According to r2SCAN+D3(BJ), TeAs2 [P-3m1] has a volume per atom of 24.7 Å^3/atom. At the rigid-ion Morse (force field) level, nickelous oxide [I4/m] (remark: doubtful: it relaxed to a cell whose proportions differ from the given one's by over 8%) shows a volume per atom of 12.4 Å^3/atom. As measured, NiO (Fm-3m) has a volume of 9.11 Å³/atom (diffraction).